Simulation summary

With r²SCAN+D4, we obtain for Cl₃I₄P (P1̄) a volume of 38.8 Å³/atom. Calculations on CsCdI3 (P-1) with r²SCAN+rVV10 yield a density of 5.01 g/cm³ and a cohesive energy of 2.44 eV/atom. Calculations on RbFeO₂ (rubidium ferrite) (Pna2₁) with r²SCAN+U yield a calculated least direct gap of 3.69 eV. With r²SCAN+rVV10, we obtain for Li2PaSe3 (Immm) a bulk modulus of 45 GPa. With r²SCAN+U, we obtain for MnO₂Rb (I4̄2d) a density of 4.23 g/cm³ and a states at Fermi level of 0.34 per eV per atom. With DFT-PBE, we obtain for Al₃LiSc₃Si₂ (Amm2) an energy of formation of -0.51 eV/atom. With r²SCAN+rVV10, we obtain for scheelite-type sodium bismuth tungstate (I4̄) a net moment of 0.00 μB/atom. With an optimally tuned hybrid (PBE-based), we obtain for WOBr₄ (tungsten oxytetrabromide) (I4) a tuned share of exact exchange at short range of 30.1 % and a spread of the Wannier function that it's tuned on of 2.10 Å². Calculations on Cu₆NiS₇ (P3m1) with DFT-r2SCAN yield an energy of formation of -0.29 eV/atom. With DFT-r2SCAN, we obtain for Al₅Fe₇Y₆ (R3̄m) a volume of 18.3 Å³/atom. With DFT-r2SCAN, we obtain for double perovskite CrNbO₆Sr₂ an energy of formation of -3.09 eV/atom. Calculations on Cs2Te3 (Cmc21) with r²SCAN+rVV10 yield a bulk modulus of 14 GPa. With r²SCAN+U, we obtain for Na₂W₄O₁₃ (sodium tetratungstate) (Fmm2) a calculated least direct gap of 2.66 eV. Calculations on F₅Mn₂ (C2/c) with r²SCAN+rVV10 yield a density of 3.75 g/cm³, an energy above competing phases of -7 meV/atom and a cohesive energy of 4.51 eV/atom. As measured, F5Mn2 (phase not stated) has a density of 3.86 g/cm³ (powder, directly measured, not X-ray). With DFT-PBE, we obtain for K3VS4 (I-43m) a net moment of 0.00 μB/atom. Calculations on BiSnTi₆ (Pm3̄) (NM calculation) with DFT-PBE yield a bulk modulus of 112 GPa. Calculations on Au₂O₃ (gold(III) oxide) (Fdd2) with r²SCAN+rVV10 yield a volume of 13.0 Å³/atom. Measurements on it find a volume of 12.95 Å³/atom (diffraction). Calculations on ReRhW (Ama2) with DFT-r2SCAN yield a volume of 14.7 Å³/atom. With DFT-r2SCAN, we obtain for Al₄Mn₃Rh (Im3̄m) an energy above competing phases of 60 meV/atom and a states at Fermi level of 0.45 per eV per atom. With r²SCAN+rVV10, we obtain for Be4OF6 (P42/nmc) a net moment of 0.00 μB/atom. With r²SCAN+U, we obtain for Li6Ni13Si6O32 (P-1) (remark: the magnetic order is undecided) a largest atomic moment of 1.68 μB, a magnetisation of 0.41 T and a size of the spin polarisation at Fermi level of 100 %. With DFT-r2SCAN, we obtain for Ge₂InPa₂ (P4/mbm) an energy of formation of -0.35 eV/atom. With r²SCAN+rVV10, we obtain for ThNI (thorium nitride iodide) (Pmmn) a volume of 30.1 Å³/atom. With DFT-r2SCAN, we obtain for B₂Co₃Lu (P6/mmm) a density of 9.90 g/cm³, an energy above competing phases of 7 meV/atom, a cohesive energy of 5.59 eV/atom and a states at Fermi level of 0.35 per eV per atom. Calculations on B₁₀Mn₃ (P2/m) with DFT-r2SCAN yield a density of 4.75 g/cm³, an energy above competing phases of 27 meV/atom, a cohesive energy of 5.74 eV/atom and a states at Fermi level of 0.09 per eV per atom. Calculations on Au₃IK₄ (R3̄m) with DFT-r2SCAN yield a volume of 32.9 Å³/atom. Calculations on C₂Li₁₂O₅ (Pmmm) with DFT-r2SCAN yield a calculated band gap of 3.21 eV. With DFT-PBE, we obtain for Fe₂MoO₆ (I4/mmm) an energy of formation of -1.58 eV/atom. Calculations on B₂H₇K (Cm) (NM calculation) with DFT-PBE yield a calculated band gap of 6.06 eV. Calculations on ilmenite cobalt titanate with r²SCAN+U+rVV10 yield a net moment of 0.00 μB/atom. Calculations on Co₂Ni₃Th (Cmmm) with DFT-r2SCAN yield a density of 10.45 g/cm³, a cohesive energy of 5.13 eV/atom and a states at Fermi level of 0.809 per eV per atom. Calculations on GdO(OH) (gadolinium oxyhydroxide) (P6₃mc) with r²SCAN+rVV10 yield a density of 7.17 g/cm³, an energy above competing phases of 160 meV/atom and a cohesive energy of 5.75 eV/atom.